{"formula": "Bi2Al3P3S3", "sg": "Pmm2", "xc": "PET-OMat-S (machine-learned potential)", "energy of formation [eV per atom]": -0.36}
{"formula": "MgZn₂O₃", "sg": "I4̄m2", "xc": "PBEsol", "energy of formation [eV per atom]": -1.89}
{"formula": "CoIr₂Ge₄", "sg": "C2/m", "xc": "optPBE-vdW", "remark": "doubtful: it includes the strain energy of another functional's geometry", "energy of formation [eV per atom]": -0.18}
{"formula": "Bi2Sb2STe5", "sg": "P2/m", "xc": "rev-vdW-DF2", "energy of formation [eV per atom]": -0.20}
{"formula": "Ti₄MoGa", "sg": "P4/mcc", "xc": "r²SCAN", "energy of formation [eV per atom]": -0.07}
{"formula": "SrCd2F6", "sg": "C2/m", "xc": "r²SCAN", "energy of formation [eV per atom]": -3.00}
{"formula": "RbSbTe₂", "sg": "R3m", "xc": "PBEsol", "energy of formation [eV per atom]": -0.50}
{"formula": "Cu₄ZrSnO₆", "sg": "Cm", "xc": "r²SCAN", "energy of formation [eV per atom]": -1.33}
{"formula": "AuTaF₆", "sg": "P4₂/mcm", "xc": "SG4", "energy of formation [eV per atom]": -2.33}
{"formula": "CdV₂Se₄", "sg": "C2/m", "xc": "PET-OMat-S (machine-learned potential)", "energy of formation [eV per atom]": -0.63}
{"formula": "Sr2CdO2I2", "sg": "C2/m", "xc": "rVV10", "energy of formation [eV per atom]": -2.16}
{"formula": "Sn₃MgO₄", "sg": "Amm2", "xc": "r2SCAN+rVV10", "energy of formation [eV per atom]": -1.69}
{"formula": "Ni₃In", "sg": "P6₃/mmc", "xc": "HSE06", "remark": "doubtful", "energy of formation [eV per atom]": -0.13, "measured": "formation enthalpy = -47.1 kJ/mol (at 298 K)"}
{"formula": "Sc5Bi", "sg": "Cmmm", "xc": "PET-MAD-S 1.6 (machine-learned potential)", "energy of formation [eV per atom]": -0.28}
{"formula": "FeIr₃Ga₄", "sg": "Im3̄m", "xc": "BEEF-vdW", "energy of formation [eV per atom]": -0.30}
{"formula": "chalcopyrite ZnGeAs₂", "xc": "HSE06", "remark": "doubtful: it includes the strain energy of another functional's geometry", "energy of formation [eV per atom]": -0.24, "measured": "formation enthalpy = -73.2 kJ/mol"}